DFT results

B2 nickel monoaluminide by PBE -> volume 12.1 Å³/atom; vs experiment: volume 11.96 Å³/atom (diffraction)
SrAuSi3 in I4mm by MACE-MPA-0 (machine-learned potential) -> volume 19.8 Å³/atom
Mg2Br3Cl in Cm by PBE+D3(BJ) -> volume 25.4 Å³/atom
alpha-sodium cobalt oxide by r2SCAN -> volume 9.3 Å³/atom
Hf2ZrTiO8 in P-42m by WC -> volume 10.7 Å³/atom
InGaN2 in Cm by PET-OMAD-S (machine-learned potential) -> volume 13.4 Å³/atom
Nb3CN2 in C2/m by PET-OMat-S (machine-learned potential) -> volume 11.3 Å³/atom
thallium tetrafluoroaluminate (TlAlF4) in P4/mmm by PBEsol -> volume 14.0 Å³/atom; vs experiment: volume 14.36 Å³/atom (diffraction)
Li3NbTe2S2 in Cmm2 by PBEsol -> volume 30.7 Å³/atom
Fe3Ni2 in C2/m by EAM (force field) -> volume 11.1 Å³/atom
In5PAs4 in I-4m2 by PET-MAD-S 1.6 (machine-learned potential) -> volume 27.9 Å³/atom
Re2SiGe in P21 by PBEsol -> volume 14.1 Å³/atom
KNa2TaNb2O9 in Pm by PBEsol -> volume 12.5 Å³/atom
rubidium carbonate (Rb2CO3) in P63/mcm by PBEsol -> volume 17.0 Å³/atom; vs experiment: Rb2CO3 (P21/c): volume 17.97 Å³/atom (diffraction)
Ruddlesden-Popper Ba2SnO4 in I4/mmm by vdW-DF-cx -> volume 16.7 Å³/atom; vs experiment: volume 16.17 Å³/atom (diffraction)
Zn3CdSe4 in I-42m by PBE+D3(BJ) -> volume 22.2 Å³/atom
Sn4Se2TeS in C2/m by PBEsol -> volume 26.7 Å³/atom
bismuth oxytelluride (Bi2O2Te) in I4/mmm by PBE+D4 -> volume 20.5 Å³/atom
ZrTaNb2N4 in P3m1 by PET-MAD-S 1.6 (machine-learned potential) -> volume 11.0 Å³/atom
monoclinic zirconia by SevenNet-l3i5 (machine-learned potential) -> volume 12.2 Å³/atom; vs experiment: volume 11.73 Å³/atom (298 K, diffraction)
defect chalcopyrite CdAl2Te4 in I-4 by LDA -> volume 31.0 Å³/atom
ScGaO3 in R32 by r2SCAN -> volume 10.8 Å³/atom
Cr3TaCN3 in P3m1 by PBEsol -> volume 8.7 Å³/atom
SnSi5Ge5C in Cm by PBE -> volume 21.0 Å³/atom
BaSrZrTiO6 in F-43m by LDA -> volume 12.9 Å³/atom
LiAg2 in P-3m1 by PBE -> volume 17.0 Å³/atom
InGaNAs in Pmc21 by PET-OMat-S (machine-learned potential) -> volume 19.3 Å³/atom
LaAg2 in Fd-3m by PBEsol -> volume 22.1 Å³/atom
NiAs-type SnCu in P63/mmc by PBEsol -> volume 18.3 Å³/atom; vs experiment: volume 19.33 Å³/atom (diffraction)
Si2GeO6 in C2 by PBE -> volume 13.6 Å³/atom
Fe3MnPtNi in P4mm by PBEsol (remark: doubtful) -> volume 11.6 Å³/atom
SnPbZr6O8F12 in F-43m by PBEsol -> volume 11.5 Å³/atom